Calculated properties

formula  symmetry  system  theory  formation enthalpy [eV atom⁻¹]  measured
BaLa2O4  Fd-3m  -  r2SCAN+rVV10  -3.44  -
Sn5S7  C2/m  -  r2SCAN+rVV10  -0.48  -
Mg8Hg3ZrS12  P1  -  r²SCAN  -1.23  -
VCo4Ga3  I4/mmm  -  r²SCAN  -0.25  -
MnGe2  I4/mcm  -  r²SCAN  0.07  -
TiGaGe  Cmcm  -  r²SCAN  -0.45  -
X2 phase Y2SiO5  -  -  r²SCAN  -3.66  formation enthalpy -2868 kJ/mol (high-temperature drop solution calorimetry)
La4Zn2O  I4/mmm  -  r²SCAN  -1.04  -
LiCr3O8  C2/m  -  HSE  -1.72  -
TbBiTe3  R3m  -  r2SCAN+D4  -0.96  -
Bi6WO12  R-3  -  r2SCAN+rVV10  -1.59  -
hexagonal Ge2Sb2Te5  P-3m1  -  r2SCAN+D4  -0.07  formation enthalpy -96.16 kJ/mol (layered tetradymite-like, 298 K, silver-saturated, extrapolated from 455-505 K, EMF of galvanic cells)
SrCaI4  Cmmm  no spin  r2SCAN+rVV10  -1.85  -
Ba6SrZr(BO3)6  R-3  -  r²SCAN  -3.10  -
RbSnS4  P2_1/c  -  r2SCAN+rVV10  -0.71  -
GeSi7  I213  -  r²SCAN  0.00  -
Zr4Co7Ge6  Im-3m  -  r²SCAN  -0.54  -
DyNi4P3  P4/mmm  -  r²SCAN  -0.87  -
Sr2CdZnS4  I-42m  -  r²SCAN  -1.42  -
Ti4MoCo3  P4/mmm  -  r²SCAN  -0.30  -
Ca3AuN  Pnma  -  r²SCAN  -0.85  -
YHf3N4  Cmmm  -  r²SCAN  -1.91  -
Hf2NiSi2  C2/m  -  r²SCAN  -0.90  -
Sc2V2O7  C2/m  -  r2SCAN+U+rVV10  -3.11  -
SiAs4Se8  P1  -  r2SCAN+rVV10  -0.17  -
Na3SnSb3  Cm  -  r2SCAN+rVV10  -0.37  -
Hg2CdO2(SeO4)  P-1  -  r2SCAN+rVV10  -0.82  -
CaIn2GeN4  I-42m  -  r²SCAN  -0.41  -
Sr3Pt2Ga  Cmcm  -  r²SCAN  -0.80  -
YCl  R-3m  -  r²SCAN  -1.77  -
LiSbF4  P21/c  -  r2SCAN+rVV10  -2.73  -
RbTaB2O6  Pmn2_1  -  r²SCAN  -2.78  -